Calculated properties

According to r²SCAN+U, Ti2VO6 [P42/mnm] has an enthalpy of formation of -3.00 eV/atom.
At the DFT-r2SCAN level, MoRe2B6 [R-3m] shows a magnetic moment of 0.00 Bohr magnetons per atom.
At the DFT-r2SCAN level, tetragonal TaNbNi$_{6}$ [P4/mmm, no. 123] shows a rigidity modulus of 100 GPa and a tensile modulus of 263 GPa.
According to r²SCAN+U, the trigonal PtHfTiO$_{6}$(2$\bar{1}$$\bar{1}$2) surface [P312, no. 149] has a surface energy of 1.59 J m⁻².
At the DFT-r2SCAN level, monoclinic NaVO$_{3}$ [Cc, no. 9] shows a high-frequency dielectric constant ε$_{∞}$ (r2SCAN) of 5.14.
At the DFT-r2SCAN level, tetragonal Cu$_{4}$Mn$_{13}$Al$_{11}$Te$_{32}$ [P$\bar{4}$, no. 81] shows a bulk modulus of 38 GPa.
Experiment gives In2S3 (β, I41/amd) a smallest direct gap of 2.03 eV (300 K, optical). At the DFT-HSE06 level, rhombohedral In$_{2}$S$_{3}$ [R$\bar{3}$m, no. 166] shows a theoretical E$_{g}$^dir of 1.93 eV.
At the DD-RSH-CAM with spin-orbit coupling level, monoclinic Cs$_{4}$Te$_{2}$Se$_{3}$S [Pm, no. 6] shows a theoretical lowest direct band-to-band transition energy minus band gap in DD-RSH-CAM of 0.00 eV.
Measurements on Bi2Al4O9 (Pbam) find a volume of 11.91 Å³/atom (300 K, diffraction). According to DFT-r2SCAN, Bi2Al4O9 [Pbam] has a volume per atom of 11.9 A^3/atom.
According to DFT-r2SCAN, the cubic PoO$_{2}$(210) surface [Pa$\bar{3}$, no. 205] (remark: perhaps lowered by a distortion) has a surface energy of 0.46 J m⁻².
According to DFT-r2SCAN, trigonal Mg$_{2}$TiN$_{2}$ [P$\bar{3}$m1, no. 164] has an electrical resistivity of a square nanowire 8 nm wide at 300 K (r2SCAN) of 22.6 micro-ohm cm.
At the r²SCAN+rVV10 level, rhombohedral Ca$_{4}$GeTe$_{5}$ [R$\bar{3}$m, no. 166] shows a rigidity modulus of 29 GPa and a tensile modulus of 71 GPa.
According to DFT-r2SCAN, tetragonal Sc$_{2}$InAl$_{5}$ [P4/mmm, no. 123] has a magnetic moment of 0.00 Bohr magnetons per atom.
According to DFT-r2SCAN, the rhombohedral Cr$_{4}$Ga(10$\bar{1}$4) surface [R$\bar{3}$m, no. 166] has a WF of 3.72 eV.
In experiments on Zn3P2 (P42/nmc), the formation enthalpy is -159.1 kJ/mol (298 K). According to DFT-r2SCAN, α-Zn$_{3}$P$_{2}$ [P4$_{2}$/nmc, no. 137] has an enthalpy of formation of -0.28 eV/atom.
According to DFT-PBEsol, orthorhombic BaCdSiS$_{4}$ [Ama2, no. 40] has a lowest principal piezoelectric d coefficient (E ∥ polar axis) of 0.8 pC/N, a maximum thickness-shear electromechanical coupling coefficient k² of 1.5 %, a largest thin-film transverse piezoelectric coefficient e31,f of 0.12 C m⁻² and a highest thin-film figure of merit for energy harvesting (e31,f²/ε) of 0.2 GPa.
According to DFT-r2SCAN, rhombohedral CaHgO$_{2}$ [R$\bar{3}$m, no. 166] (temperature: 300, grain: 20) has a r2SCAN Boltzmann-transport lattice thermal conductivity κ$_{l}$ along the best-conducting direction at 300 K of 19.51 W/m-K, a mean κ$_{lat}$ at 300 K with no phonon–isotope scattering (r2SCAN phonon BTE) of 16.02 W/m-K, a four-phonon (4ph) share of scattering among the phonons responsible for heat transport at 300 K from the Peierls–Boltzmann equation in r2SCAN of 8.1 %, a thermal-conductivity-weighted median phonon mean free path at 300 K from r2SCAN BTE calculations of 44.2 nm, an a-axis lattice thermal conductivity at 300 K (r2SCAN, phonon BTE) of 13.90 W/m-K and a b-axis κ$_{l}$ at T = 300 K obtained by solving the BTE with the r²SCAN functional of 13.90 W/m-K.
According to r²SCAN+rVV10, trigonal AgScS$_{2}$ [P3m1, no. 156] has a mass density of 4.37 g/cm3 and a crystal binding energy relative to isolated atoms of 4.81 eV/atom.
At the DD-r²SCANH with spin-orbit coupling level, orthorhombic Ba$_{3}$Al$_{2}$TiO$_{4}$(BO$_{3}$)$_{2}$F$_{2}$ [Amm2, no. 38] shows an E$_{g}$^dir − E$_{g}$ (DD-r2SCANH) of 0.30 eV.
At the DFT-HSE06 level, La2GaAlO6 [P21/c] (temperature: 300) shows a HSE06 lattice thermal conductivity κ$_{lat}$ in the c direction at 300 K from the phonon Boltzmann equation of 4.83 W/m-K.
At the DFT-r2SCAN level, monoclinic SrC$_{3}$Br [P2$_{1}$/m, no. 11] (spin-orbit: if heavy) shows a line resistivity at 8 nm linewidth and 300 K (square cross-section, r2SCAN with any spin-orbit coupling correction) of 21.9 micro-ohm cm.
According to DFT-r2SCAN, cubic NaCaAg$_{4}$ [F$\bar{4}$3m, no. 216] has a volume per atom of 21.2 A^3/atom.
At the Eliashberg theory (on r²SCAN's linear response, with PBEsol's spin-orbit correction) level, cubic Ta$_{3}$VRe$_{4}$ [Im$\bar{3}$m, no. 229] (spin-orbit: if heavy) shows a T$_{c}$ from the isotropic Eliashberg equations using r2SCAN with any SOC correction applied of 0.0 K, an anisotropic Migdal–Eliashberg critical temperature T$_{c}$ (r²SCAN, SOC-corrected where applicable) of 0.0 K, an electron-phonon coupling strength from r²SCAN with any correction for spin-orbit interaction of 0.11, a logarithmic moment ω$_{log}$ of the Eliashberg spectral function at the r2SCAN level, after any spin-orbit correction of 20.1 meV, a γ (r2SCAN, with SOC correction if any) of 4.13 mJ/(mol K²) and an electron–phonon coupling constant times mean square phonon energy of 58 meV².
According to r²SCAN+U, monoclinic Gd$_{2}$CuMnO$_{6}$ [P2$_{1}$/m, no. 11] has a theoretical E$_{g}$^dir of 1.39 eV.